Simulation summary

TM gives VTi3C2P2 (P-3m1, no. 164) (remark: doubtful: it includes the strain energy of another functional's geometry) an energy difference ΔE with respect to the P3m1 ordered configuration of -0.236 meV per atom.
MS-PBEl predicts that NbHf2Se3Te3 (P3m1, no. 156) (-2% (0001) biaxial strain) has a DOS within ~0.2 eV of E_F of 0.438 states/eV per atom.
MS-B86bl gives Y3IrCuNiAl3 (P-62m) (remark: doubtful: it includes the strain energy of another functional's geometry) an energy difference ΔE with respect to the P-6 ordered configuration of 0.998 meV per atom.
r2SCAN meta-GGA gives Pd3Cr (I4/mmm, no. 139) (-2.4% (001) biaxial strain) a DOS within ~0.2 eV of E_F of 1.215 states/eV per atom, a degree of spin polarisation around E_F of 61.95 % and a maximum site-projected spin moment of 3.506 μB.
HSE06 hybrid DFT gives SnPb2HgS4 (Cmmm, no. 65) (remark: doubtful: it includes the strain energy of another functional's geometry) an enthalpy of formation of -0.33 eV atom⁻¹.
r2SCAN-L predicts that Ti2MoSe2Te4 (P3m1) has a DOS within ~0.2 eV of E_F of 0.472 states/eV per atom.
r2SCAN+D3(BJ) predicts that H5NCl2 (Imm2, no. 44) has an average electron effective mass of 0.46 m0.
HSE06 hybrid DFT predicts that GaNa2I3 (C2/c, no. 15) has an average volume per atom of 35.2 Å³/atom.
r2SCAN meta-GGA gives Rb2TeBr2Cl2I2 (C2/m, no. 12) (-3% uniaxial strain parallel to [010]) a calculated direct band gap of 2.299 eV.
HSE06 hybrid DFT predicts that VB4 (Immm, no. 71) has a DOS within ~0.2 eV of E_F of 0.249 states/eV per atom, an isotropic shear modulus μ (Hill approximation) of 256.4 GPa, an isotropic Young's modulus in the Voigt–Reuss–Hill (VRH) scheme of 587.0 GPa, an isotropic Poisson ratio (VRH) of 0.145, a longitudinal wave velocity of the polycrystalline aggregate of 12.33 km s⁻¹ and a transverse elastic wave velocity in the polycrystal of 7.949 km s⁻¹.
mBEEF predicts that RuSrBa2S6 (I4/m, no. 87) has a total magnetic moment per atom of 0.00 μ_B/atom.
In experiments on GeS2 (I-42d) at ambient pressure, the volume is 22.88 Å³/atom (diffraction). HSE06+D3 gives GeS2 (P4_2/nmc, no. 137) (at 1 GPa) an average volume per atom of 21.9 Å³/atom.